Ba4MnOs2O12 [R3m] by PBE+U => cell volume per atom 15 Å3/atom
lithium cuprate [C2/c] by LDA => cell volume per atom 10 Å3/atom; vs experimental value: Li2CuO2 (Immm): volume 9.85 Å³/atom (diffraction)